Calculated properties

When Bi2Sn3Se6 (P-31m, No. 162) is calculated with DFT-r2SCAN, the density of states within about 0.4 eV of the Fermi level is 0.108 states/eV per atom. When CoMoNb (Cm, No. 8) is calculated with DFT-r2SCAN, the density of states within about 0.4 eV of the Fermi level is 0.977 states/eV per atom. When Mo3Nb2Ta (I4/mmm, No. 139) (I4/mmm-type order, 67% pairs of dissimilar atoms) is calculated with DFT (LDA), the density of states within about 0.4 eV of the Fermi level is 0.709 states/eV per atom. We ran DFT-PBEsol on Ba2AgGa2O6 (C2/m) and found that its density of states within about 0.4 eV of the Fermi level is 0.186 states/eV per atom. We ran r²SCAN+rVV10 on WSi2 (Pnma, No. 62) (-1.6% isotropic strain within the (001) plane) and found that its density of states within about 0.4 eV of the Fermi level is 0.094 states/eV per atom. We ran DFT-PBEsol on In2AlSb3 (Imm2, No. 44) (uniaxial [100] strain of +2%) and found that its density of states within about 0.4 eV of the Fermi level is 0.349 states/eV per atom, its energy relative to the unstrained cell is 4.457 meV/atom and its uniaxial stress, positive in tension is 2.736 GPa. We ran DFT-PBEsol on PtLa2 (Pnma, No. 62) and found that its density of states within about 0.4 eV of the Fermi level is 0.987 states/eV per atom. We ran HSE06+D3(BJ) on W3TaS6Te2 (Imm2) and found that its density of states within about 0.4 eV of the Fermi level is 0.207 states/eV per atom. When Tl5MgAu6Ba2 (Pm, No. 6) is calculated with DFT-PBEsol, the density of states within about 0.4 eV of the Fermi level is 0.414 states/eV per atom. We ran MS-PBEl on Pd9FeTi2 (P4/mmm, No. 123) ([001], [100] shear strain component = +4.5%) and found that its density of states within about 0.4 eV of the Fermi level is 0.525 states/eV per atom, its spin polarisation near the Fermi level is -12.82 % and its largest spin moment on one atom is 3.510 μB. When GePb8C3 (P3m1, No. 156) (biaxially strained by +1% in the (0001) plane, cell otherwise fixed) is calculated with DFT-HSE06, the density of states within about 0.4 eV of the Fermi level is 0.333 states/eV per atom. When ordered In2.5Ga0.5Te4 (I-4, No. 82) (pressurized to 1 GPa) is calculated with DFT-r2SCAN, the density of states within about 0.4 eV of the Fermi level is 0.267 states/eV per atom. When InMo3Cr2V6 (Immm, No. 71) (pressurized to 6 GPa) is calculated with DFT-r2SCAN, the density of states within about 0.4 eV of the Fermi level is 0.751 states/eV per atom. When HfTa3O8 (Cmmm, No. 65) is calculated with DFT-HSE06 (remark: doubtful: the cells may differ in a second way, such as a distortion that only some of them made, so their differences needn't come from the stated change), the density of states within about 0.4 eV of the Fermi level is 0.613 states/eV per atom. When Al9CoRuMo (R3, No. 146) is calculated with SOGGA, the density of states within about 0.4 eV of the Fermi level is 0.383 states/eV per atom, the spin polarisation near the Fermi level is -34.83 % and the largest spin moment on one atom is 0.953 μB. When Bi2ZrTi3P2 (P-6m2, No. 187) (pressurized to 2.5 GPa) is calculated with HSE12s+SOC, the density of states within about 0.4 eV of the Fermi level is 0.346 states/eV per atom. We ran DFT-r2SCAN on GaCo6Mn5 (Cmmm, No. 65) and found that its density of states within about 0.4 eV of the Fermi level is 0.759 states/eV per atom, its spin polarisation near the Fermi level is 46.79 %, its shear modulus (Hill average) is 120.3 GPa, its Young's modulus (Hill average) is 300.7 GPa, its largest spin moment on one atom is 3.065 μB and its Poisson's ratio (Hill average) is 0.250. When Sb4MnSe8 (R-3m) (on the lattice of Ti4MnSe8) is calculated with DFT-PBEsol, the density of states within about 0.4 eV of the Fermi level is 0.396 states/eV per atom, the spin polarisation near the Fermi level is -2.01 % and the largest spin moment on one atom is 2.816 μB. We ran WC on ReSnS4 (Pmma, No. 51) (remark: doubtful: the cells may differ in a second way, such as a distortion that only some of them made, so their differences needn't come from the stated change) and found that its density of states within about 0.4 eV of the Fermi level is 0.376 states/eV per atom. We ran AM05 on MoTaHf4Zr2Ge4 (I4mm, No. 107) and found that its density of states within about 0.4 eV of the Fermi level is 0.678 states/eV per atom. We ran r²SCAN+SOC on Zr2HfBa3As6 (C2/m, No. 12) and found that its density of states within about 0.4 eV of the Fermi level is 0.157 states/eV per atom. When LaCoNb2O7Cl (P4/mmm) is calculated with DFT-r2SCAN, the density of states within about 0.4 eV of the Fermi level is 0.239 states/eV per atom, the spin polarisation near the Fermi level is -97.39 % and the largest spin moment on one atom is 2.664 μB. In the lab, LaCoNb2O7Cl (P4/mmm) shows an ordered moment of 3.5 μB (for Co, neutron powder diffraction). We ran DFT-r2SCAN on Co3U2Si (P63/mmc, No. 194) and found that its density of states within about 0.4 eV of the Fermi level is 0.954 states/eV per atom, its spin polarisation near the Fermi level is 23.24 % and its largest spin moment on one atom is 0.923 μB. We ran DFT-PBEsol on TaNbZn4Tl2 (P4/mmm) and found that its density of states within about 0.4 eV of the Fermi level is 0.312 states/eV per atom.